Boltzmann equation in r2SCAN+U+rVV10 gives V<sub>2</sub>Te<sub>2</sub>O<sub>7</sub>F<sub>2</sub> in P-1 a wave-like tunneling fraction of the lattice thermal conductivity at 300 K from the Boltzmann transport equation with r2SCAN+U of 16.79 % and an average phonon linewidth-to-frequency ratio at 300 K from r2SCAN+U+vdW of 4.3 %.
r2SCAN, Reuss's bound at 300 K predicts that AcC<sub>2</sub> in I4/mmm has a Reuss bulk modulus K<sub>R</sub> at 300 K (r2SCAN) of 82.2 GPa.
r2SCAN meta-GGA predicts that the (112) surface of Cs2MgHfO4 in I-4 has a specific surface energy of 0.6 J/m².
GW (G0W0 from r2SCAN) predicts that AlLiC in Pnma has a computed E<sub>gap</sub> of 2.0 eV.
G0W0 from r2SCAN gives In<sub>2</sub>YNdO<sub>6</sub> in P31m (gap: G0W0) (remark: 4f levels left out) a computed E<sub>g</sub>^dir (G0W0, no excitonic effects) of 4.27 eV.
r2SCAN+rVV10 gives WMoSe2S2 in P-6m2 a total magnetic moment per atom of 0.0 μB/atom.
DFT (PBEsol) predicts that Au<sub>2</sub>K in Fd-3m has a ρ<sub>calc</sub> of 11.02 g/cm^3 and a density of states at the Fermi level of 0.27 per eV per atom.
rev-vdW-DF2 predicts that RhSBr in Pmmn has a formation energy of -0.5 eV/atom.
r2SCAN+U gives GaVO4 in P-1 a total magnetic moment per atom of 0.0 μB/atom.
DFT (PBEsol) gives MgAlTi6N8 in Fm-3m a formation energy of -1.7 eV/atom.
HSE06 hybrid DFT predicts that Suzuki-type MgLi<sub>6</sub>Cl<sub>8</sub> has a total magnetic moment per atom of 0.0 μB/atom.
r2SCAN+rVV10 predicts that a (11-2)-oriented TiIn<sub>2</sub>S<sub>5</sub> surface in C2/m has a specific surface energy of 0.5 J/m².
r2SCAN, of the electrons alone, at long wavelengths gives SnPbTe<sub>2</sub> in R-3m a n<sub>max</sub> − n<sub>min</sub> of 0.011 and an optical index n of 5.777.
B3LYP predicts that Al<sub>3</sub>Li<sub>5</sub>B<sub>2</sub>Te<sub>10</sub> in I-42d has a volume per atom of 28 Å^3/atom.
PBE0 predicts that HgLuF<sub>5</sub> in P6<sub>3</sub>/m has a total magnetic moment per atom of 0.0 μB/atom.
r2SCAN+U predicts that VKTeO<sub>6</sub> in Cc has a formation energy of -1.8 eV/atom.
r2SCAN meta-GGA gives Y<sub>2</sub>NaS<sub>3</sub> in P6<sub>3</sub>/mmc a root mean square Fermi velocity of 4.09 10⁵ m/s, a Drude plasma frequency for E ∥ a of 3.10 eV, an unscreened plasma frequency along b of 3.10 eV and an unscreened plasma frequency along c of 0.88 eV.
r2SCAN+U predicts that Mo<sub>2</sub>Y<sub>5</sub>O<sub>12</sub> in C2 has a ρ<sub>calc</sub> of 5.48 g/cm^3 and an energy relative to competing phases of -6 meV/atom.
r2SCAN meta-GGA gives LaNi12 in I4/mmm an elastic shear modulus of 67 GPa and a Young's modulus of elasticity of 176 GPa.
When Ag2TiO3 (C2/c) is measured, the volume is 13.18 Å³/atom (diffraction). r2SCAN+U predicts that silver titanate (Ag<sub>2</sub>TiO<sub>3</sub>) in P6<sub>3</sub> has a volume per atom of 13 Å^3/atom.
phonons alone in PBEsol, with the spins held in order, at 300 K predicts that Ni<sub>2</sub>Fe in Cmmm has a phonon-limited electrical resistivity at 300 K of 2.28 μΩ-cm and an electron mean free path due to electron-phonon scattering at 300 K of 64.5 nm.
r2SCAN meta-GGA predicts that a (110)-oriented Sc<sub>2</sub>RbF<sub>7</sub> surface in Cmmm has a specific surface energy of 0.4 J/m².
r2SCAN meta-GGA predicts that Mg2Zr6N7H in Fm-3m has an elastic shear modulus of 131 GPa and a Young's modulus of elasticity of 329 GPa.
PBEsol+DMFT at 600 K with no U on the anions gives PdMn<sub>2</sub>O<sub>6</sub> in Pnma a photon energy at which an insulator's DMFT absorption coefficient reaches 5 μm⁻¹ of 1.3 eV, a DMFT absorption coefficient at 633 nm of 17.4 per μm, a DMFT reflectance at 633 nm of 33 %, a computed paramagnetic bandgap E<sub>g</sub> in the dynamical mean-field theory optics calculation of 0.9 eV and a solar absorptance α<sub>s</sub> of the 200 nm insulating film (DMFT) of 74 %.
r2SCAN meta-GGA gives B<sub>2</sub>P<sub>2</sub>O<sub>7</sub>F<sub>2</sub> in C2 an ε(0) of 4.
Experimentally, BeO (bromellite, P63mc) has a thermal conductivity of 370 W/(m K) (in the basal plane). HSE06 hybrid DFT predicts that beryllium oxide (BeO) in F-43m (temperature: 300) has a lattice contribution to the thermal conductivity at 300 K, maximum over all directions (Boltzmann transport, HSE06) of 468.12 W/(m K), an isotropic average of κ<sub>l</sub> at 300 K in the absence of isotopic disorder (HSE06 Boltzmann transport calculation) of 478.10 W/(m K), a relative contribution of four-phonon processes to the scattering of heat-carrying modes at 300 K, from the Boltzmann transport equation with HSE06 of 5.1 %, a phonon mean-free-path at a normalised accumulated thermal conductivity of 0.5 at 300 K (Peierls–Boltzmann equation, HSE06) of 115.0 nm, a κ<sub>lat</sub> (a axis, 300 K, HSE06 BTE) of 468.12 W/(m K) and a κ<sub>lat</sub> along the b axis at 300 K from the phonon Boltzmann equation in HSE06 of 468.12 W/(m K).
at 0 K, r2SCAN+rVV10 predicts that VTeCl3OF4 in Cm has a largest clamped electro-optic coefficient of 19.88 pm/V, a largest product of refractive index cubed and clamped Pockels coefficient of 109.7 pm/V and a maximum clamped electro-optic figure of merit n³r/ε (ε along the field) of 10.72 pm/V.
r2SCAN meta-GGA predicts that Sn<sub>2</sub>As<sub>3</sub> in R-3m has a root mean square Fermi velocity of 10.44 10⁵ m/s, a Drude plasma frequency for E ∥ a of 7.19 eV, an unscreened plasma frequency along b of 7.19 eV and an unscreened plasma frequency along c of 8.06 eV.
r2SCAN+rVV10 predicts that a (001)-oriented ScBaSi surface in P4/nmm has a WF of 2.6 eV.
r2SCAN's bands fitted to HSE06's (with spin-orbit coupling) gives SnCaTe<sub>2</sub> in P4/nmm (temperature: 300, bands: hse06, carriers: holes, doping: 19) a HSE06+SOC band gap of the bands used of 0.73 eV.
DFT (PBEsol) predicts that Co3RuGa4 in I4/mmm has a volume per atom of 12 Å^3/atom.
vdW-DF-cx predicts that AsTeSe2 in P1 has a total magnetic moment per atom of 0.0 μB/atom.